Simulation summary

According to r2SCAN+rVV10, Pd1 S2 Sn1 (C2/c) has a magnetic moment of 0.00 μB/atom.
According to DFT-r2SCAN, O4 Te3 U4 (I4/mmm) has a largest atomic moment of 2.29 μB, a magnetisation of 0.01 T, a size of the spin polarisation at Fermi level of 43 % and a lead of parallel spins over the best other order of -17 meV per magnetic atom.
According to r2SCAN+U, K1 O5 V2 (Cmme) has a computed least direct gap of 1.75 eV.
At the DFT-r2SCAN level, Ar1 O4 Si2 (F$\bar{4}$3m) shows a volume of 14.8 Å³/atom.
At the DFT-r2SCAN level, Hg1 Li2 O2 (R$\bar{3}$m) shows a density of 6.61 g/cm³, an energy above competing phases of -80 meV/atom and a cohesive energy of 3.29 eV/atom.
According to the Bethe-Salpeter equation (on r2SCAN's bands), betaII-Li$_3$VO$_4$ (gap: HSE06) has a binding energy of the lowest singlet exciton by the Bethe-Salpeter equation of 2.835 eV, a height of the first bright exciton above the lowest singlet of 328 meV, a total oscillator strength of the first bright exciton of 0.24 per nm³, a best-polarised oscillator strength of the first bright exciton of 0.7 per nm³ and a height of the lowest singlet exciton above the lowest triplet of 363.0 meV.
At the r2SCAN+rVV10 level, Ba1 Br3 Tl1 (Pnma) shows a density of 5.46 g/cm³, an energy above competing phases of 34 meV/atom and a cohesive energy of 3.69 eV/atom.
At the HSEsol level, Ga1 I4 K1 (P2$_1$/c) shows a volume of 43.7 Å³/atom. Measurements on Ga1 I4 K1 (P21/c) find a volume of 43.47 Å³/atom (diffraction).
At the DFT-r2SCAN level, Al1 Sn3 Ti5 (P6$_3$/mcm) shows a density of 6.32 g/cm³, an energy above competing phases of -27 meV/atom and a cohesive energy of 4.52 eV/atom.
At the r2SCAN+rVV10 level, Li3 Mn1 P1 S1 (P4/nmm) shows a density of 2.44 g/cm³, an energy above competing phases of 2 meV/atom and a cohesive energy of 3.62 eV/atom.
According to DD-RSH-CAM with spin-orbit coupling, Al1 Br6 Sb1 (Cm) has a computed excess of the least direct gap over the band gap by DD-RSH-CAM of 0.04 eV.
According to DFT-r2SCAN, Sb1 Zr1 (Cmcm) has a magnetic moment of 0.06 μB/atom.